- Ba2ZrTiO6 (P4/mmm, tetragonal), +3% uniaxial strain along [001]: LDA mean transverse strain -0.814 %
- Al4Sb3P (P-43m, cubic), +3% uniaxial strain along [111]: WC hole mass (harmonic mean over directions) 0.182 m_e, energy relative to the unstrained cell 7.599 meV/atom, uniaxial stress, positive in tension 2.990 GPa
- IrCu (P4/mmm): MACE-MPA-0 (machine-learned potential) lowest optical phonon at the zone centre (negative if imaginary) 143.6 cm⁻¹
- TiMoS2Se2 (P3m1, trigonal): rev-vdW-DF2 density 5.249 g/cm³, mean distance to the nearest neighbour 2.461 Å, lattice constant a 3.350 Å, lattice constant c 11.91 Å, mean distance from the Mo site to its 6 nearest neighbours 2.503 Å
- TiTaNbC3 (P-3m1, trigonal), P-3m1 order with 0% unlike pairs: SevenNet-l3i5 (machine-learned potential) volume 11.0 Å³ per atom
- Sc3Y2N5 (I4/mmm, tetragonal): PET-OMAD-S (machine-learned potential) elastic constant C44 138.9 GPa
- K2Nb2O3Se3 (R3m, rhombohedral): WC (remark: doubtful: it includes the strain energy of another functional's geometry) formation energy -1.64 eV per atom
- CdZnS2 (P-4m2, tetragonal), -4.5% uniaxial strain along [100]: GW (G₀W₀@PBE) calculated smallest direct gap 2.042 eV
- Sn3SiC2 (P3m1, trigonal), -1.2% biaxial strain in the (0001) plane: rVV10 volume 19.3 Å³ per atom
- Hf2Ta3V2C7 (R3m, rhombohedral): SCAN (remark: doubtful: it includes the strain energy of another functional's geometry) formation energy -0.72 eV per atom
- Ti2GaSeS2 (C2), +1.2% uniaxial strain along [010]: PBEsol density of states within about 0.2 eV of the Fermi level 0.654 states/eV per atom, energy relative to the unstrained cell 0.634 meV/atom, uniaxial stress, positive in tension 1.074 GPa
- Al6C3P2 (R-3m): MACE-MPA-0 (machine-learned potential) volume 14.4 Å³ per atom
- cubic perovskite silver tantalate: r²SCAN mean electron effective mass 0.36 electron masses
- AuGaS2 (C2/m, monoclinic), on the lattice of AuInS2: PBE density of states within about 0.2 eV of the Fermi level 0.379 states/eV per atom, mean Fermi velocity 4.984 10⁵ m/s
- GeSi3O8 (Cmmm, orthorhombic), +1.6% biaxial strain in the (001) plane: r2SCAN+rVV10 volume 8.3 Å³ per atom
- YScAlN3 (P3m1, trigonal): MACE-MPA-0 (machine-learned potential) shear modulus (Hill average) 115.6 GPa, Young's modulus (Hill average) 288.3 GPa, elastic constant C11 349.7 GPa, elastic constant C12 124.3 GPa, elastic constant C13 83.35 GPa, elastic constant C33 428.6 GPa
- GeTiO3 (P4mm, tetragonal): PET-MAD-S 1.6 (machine-learned potential) lowest optical phonon at the zone centre (negative if imaginary) -126.0 cm⁻¹
- Sc2Ga2AlN5 (R3m): PBEsol formation energy -1.13 eV per atom
- Rb6NiO4 (P63mc, hexagonal): r²SCAN largest spin moment on one atom 1.620 μB
- silver: r²SCAN bulk modulus 105 GPa [expt.: bulk modulus 104 GPa (single crystal, 300 K, ultrasonic pulse-echo)]
- PbTiN2 (R-3m, rhombohedral): SevenNet-l3i5 (machine-learned potential) volume 13.4 Å³ per atom
- NiZnTi2O6 (R3, rhombohedral), -2% uniaxial strain along [1-100]: WC (remark: doubtful) mean electron effective mass 2.60 electron masses
- Sr2InVO6 (Fm-3m): PBEsol volume 12.6 Å³ per atom
- rock-salt VN (Fm-3m), on the lattice of TiN: PET-OMat-S (machine-learned potential) shear modulus (Hill average) 143.5 GPa, Young's modulus (Hill average) 347.1 GPa, elastic constant C11 371.5 GPa, elastic constant C12 112.8 GPa, elastic constant C44 153.8 GPa, Poisson's ratio (Hill average) 0.209 [expt.: VN (Fm-3m): C44 133 GPa (film, line-focus acoustic microscopy), Poisson's ratio 0.256 (film, VRH average of measured elastic constants); VN (cubic, Fm-3m): C11 537 GPa (epitaxial single-crystal film on MgO(001), 2.6 um thick, SAW velocity directional variation), C12 142 GPa (epitaxial single-crystal film on MgO(001), 2.6 um thick, SAW velocity directional variation); unstrained VN (NaCl type, Fm-3m): shear modulus 142 GPa, Young's modulus 357 GPa]
- InGa3N4 (P-4m2): PBEsol bulk modulus 172 GPa
- Ge2SbGaTe5 (P3m1), +1.2% biaxial strain in the (0001) plane: r²SCAN calculated band gap 0.00 eV
- hcp Co (P63/mmc): PBEsol net magnetic moment 1.58 μB per atom [expt.: saturation moment per atom 1.716 μB (extrapolated to 0 K)]
- W4VN5 (I4/m, tetragonal), at 4.5 GPa: PBEsol (remark: doubtful) density of states within about 0.2 eV of the Fermi level 0.537 states/eV per atom, largest spin moment on one atom 1.714 μB
- AsSbSTe2, sheet: PBEsol calculated band gap 0.68 eV
- WC-type niobium nitride: RPBE volume 11.1 Å³ per atom [expt.: volume 10.44 Å³/atom (diffraction)]
- Sr4RuIrO8 (C2/m, monoclinic), -3% biaxial strain in the (010) plane: PBEsol (remark: doubtful) largest spin moment on one atom 0.000 μB, energy relative to the unstrained cell 20.43 meV/atom
- Cs2Au2Br5Cl (Fmm2, orthorhombic): PBE+D3(BJ) mean electron effective mass 0.26 electron masses